Simulation summary

With r²SCAN, we obtain for La3Cu (Pnma) (+1.5% biaxial strain in the (001) plane) a volume of 32.0 Å³ per atom.
With PBEsol, we obtain for AuPt5 (Cmmm) a volume of 15.4 Å³ per atom.
Calculations on Mg2O8Sb2Sr (R-3) ((0001) biaxial strain, ε = +1.5%) with PET-MAD-S 1.6 (machine-learned potential) yield a volume of 13.6 Å³ per atom.
With PET-OMat-S (machine-learned potential), we obtain for TaWIr3Co3 (Amm2) (at 5 GPa) a volume of 13.3 Å³ per atom.
Calculations on MgZnSe2 (Aem2) with PBEsol (remark: doubtful: it relaxed to a cell whose proportions differ from the given one's by over 8%) yield a volume of 24.2 Å³ per atom.
With r²SCAN, we obtain for Ge2W (Pnma) a volume of 15.7 Å³ per atom.
With GFN1-xTB (tight binding), we obtain for Pb4Se5Zn (R-3m) a volume of 25.2 Å³ per atom.
Calculations on C4O2S4 (P21/c) with r²SCAN+D3(BJ) yield a volume of 16.7 Å³ per atom. In experiments on C4O2S4 (P21/c), the volume is 17.27 Å³/atom (293 K, diffraction).